PBEsol predicts that the (110) surface of chalcopyrite ZnGeP2 (space group I-42d) (5.8 Å film) has an electron affinity of 5.24 eV. When ZnGeP2 (I-42d) is measured, the electron affinity is 3.5 eV. PET-OMAD-S (machine-learned potential) gives AuIn2 (space group Fm-3m) a volume per atom of 23.3 Å3/atom. As measured, it has a volume of 22.91 Å³/atom (diffraction). PET-OMat-S (machine-learned potential) gives In₄B₄N₄As₃P (space group P3m1) a compression modulus of 110 GPa. HSE06 predicts that the rock-salt caesium chloride (110) surface (7.3 Å film) has an ionization potential (IP) of 6.28 eV. Experimentally, CsCl (Pm-3m) has an ionisation energy of 7.71 eV (photoelectric threshold). r2SCAN gives TiNbAl₆ intermetallic (space group P4/mmm) an a-axis lattice constant of 3.822 Å and a unit-cell edge length c of 8.585 Å. PBE predicts that HYO2 (space group Pmn21) has an a-axis lattice constant of 3.508 Å, a b of 4.873 Å, a unit-cell edge length c of 5.494 Å, a mass density of 4.311 g cm⁻³, a mean nearest-neighbour distance of 1.485 Å and an average distance between Y and its 6 nearest neighbours of 2.309 Å. r2SCAN predicts that Ge_In in lithium thallium indium fluoride LiTl₂InF₆ (space group Fm-3m) (1 in 4) has a computed largest eigenvalue gap in the neighborhood of the Fermi level of 4.353 eV and a computed HOMO-LUMO gap of 0.000 eV. PBE gives the alpha-lithium gallium oxide (11-20) surface (space group R-3m) (7.3 Å film) an electron affinity of 3.33 eV. GFN1-xTB (tight binding) predicts that Sn2GeSi5 (space group Amm2) has a G_VRH of 30.55 GPa, a Young's modulus E in the Hill approximation of 81.12 GPa, an ω_max(Γ) of the simulation cell of 464.6 cm⁻¹, an enthalpy of mixing ΔH_mix from the Amm2 end members Ge₃Si₅ and Sn₃Si₅ of -72.25 meV per atom, a VRH Poisson's ratio of 0.328 and a Vickers hardness predicted by an empirical model of 4.612 GPa. PBEsol gives Ir₃Te₄Se₄ (space group P-1) a density of states within about 0.4 eV of the Fermi energy of 0.343 states/eV per atom. PBE gives the SiGe (100) surface (space group Pmma) (5.9 Å film, hydrogen-capped) an electron affinity of 3.19 eV. PBE predicts that a slab model of the (0001) surface of ScCd₃ intermetallic (about 7 Å thick, with Mg for the outermost Cd) (remark: doubtful) has a density of states within about 0.2 eV of the Fermi energy of 0.826 states/eV per atom. PBEsol predicts that the (010) face of platinum digermanide (PtGe₂) (space group Pnnm) (9.3 Å film) has a surface energy of 1.34 J m-2. PBE predicts that the (110) surface of NbP (space group I41md) (3.5 Å film) has an E_vac − E_F of 4.26 eV. PBEsol predicts that the (11-20) face of NiCu intermetallic (space group P-6m2) (8.6 Å film) has a density of states within about 0.2 eV of the Fermi energy of 1.197 states/eV per atom and a largest atomic spin magnetic moment of 0.486 μ_B. PBE+D3(BJ) predicts that WSSe (space group P-6m2) has a volume per atom of 18.6 Å3/atom. AM05 gives neutral V_Na (3-fold site) in Na₆PBi (space group P-6m2) (24-atom cell) (remark: doubtful: the moment doesn't fit the electron count, so bands are partly filled on this k-mesh) a computed HOMO-LUMO gap of 0.000 eV. WC gives the lead hafnium zirconium sulfide Pb₄Hf₃ZrS₁₂ (space group Pm) an electron effective mass of 0.67 m_e. PBEsol gives the (110) face of magnesium zinc oxide MgZnO₂ (space group P4/mmm) (8.4 Å film) an ionization potential (IP) of 4.45 eV. PBE gives Pb_Al in α-sodium metaaluminate (space group R-3m) (under +1.2% of biaxial strain in the (0001) plane (on the ordered crystal's own axes), 1 in 7) a total magnetic moment per cell of 0.926 μ_B and a largest atomic spin magnetic moment of 0.150 μ_B. PBE gives the KLaC₂O₆ (100) surface (space group Pmn2₁) (10.2 Å film) an ionization potential (IP) of 5.84 eV. LDA+SOC predicts that In₅Ga₃Te₂Se₂S₄ (space group P3m1) (remark: doubtful: it includes the strain energy of another functional's geometry) has an enthalpy of mixing ΔH_mix from the P3m1 end members In₄TeSeS₂ and Ga₄TeSeS₂ of 15.70 meV per atom. PET-MAD-S 1.6 (machine-learned potential) predicts that HfTiCu2Si4 (space group P4mm) has a volume per atom of 14.3 Å3/atom. PET-MAD-S 1.6 (machine-learned potential) predicts that the TiNbCN (110) surface (space group P4/mmm) (4.3 Å film) has a surface energy of 1.60 J m-2. PBEsol predicts that a slab model of the (0001) surface of tantalum disilicide (TaSi₂) (about 9 Å thick, with Al for the outermost Si) has an E_vac − E_F of 4.23 eV. WC predicts that the face-centered cubic gold (111) surface (11.8 Å film) (remark: doubtful: it includes the strain energy of another functional's geometry) has a surface energy of 0.93 J m-2. Measurements on Au (Fm-3m) find a mean surface energy of 1.4 J/m² (solid-vapor). PBEsol gives Co₅Cu intermetallic (space group Cm) a computed bandgap of 0.00 eV. PBE gives W3Mo2Ge4Si6 (space group I4mm) an a-axis lattice constant of 3.272 Å and a unit-cell edge length c of 40.24 Å. PBE+D3 predicts that C_N (next to 3 Mg and 1 Sn) in magnesium tin nitride (MgSnN₂) (space group R3m) (1 in 14) has a total magnetic moment per cell of 1.074 μ_B and a largest atomic spin magnetic moment of 0.694 μ_B. r2SCAN gives the (010) surface of CoPtSi2 (space group Pmc21) (11.8 Å film) an E_vac − E_F of 4.73 eV. PBEsol predicts that As_Sn in GeSiCSn (space group P3m1) (1 in 9) has a density of states within about 0.4 eV of the Fermi energy of 0.141 states/eV per atom. PBEsol predicts that K₄BrCl₃ (space group Im-3m) has a compression modulus of 21 GPa.